First-principles data

Crystal, Space group, System, expt., Theory, Volume [Å^3/atom]
Se5 Te4, "P1, No. 1", P1 order with 44% unlike pairs, -, PET-OMAD-S (machine-learned potential), 28
Ge1 O8 Zr3, "Pmm2, No. 25", -, Ge1 O8 Zr3 (I-42m): volume = 10.91 Å³/atom (diffraction), MACE-MPA-0 (machine-learned potential), 12
H4 Sr1 Zn1, "P4/mmm, No. 123", -, -, DFT (PBE), 12
Mn1 Ni5 Pt6, "P4/mmm, No. 123", -, -, PET-OMat-S (machine-learned potential), 13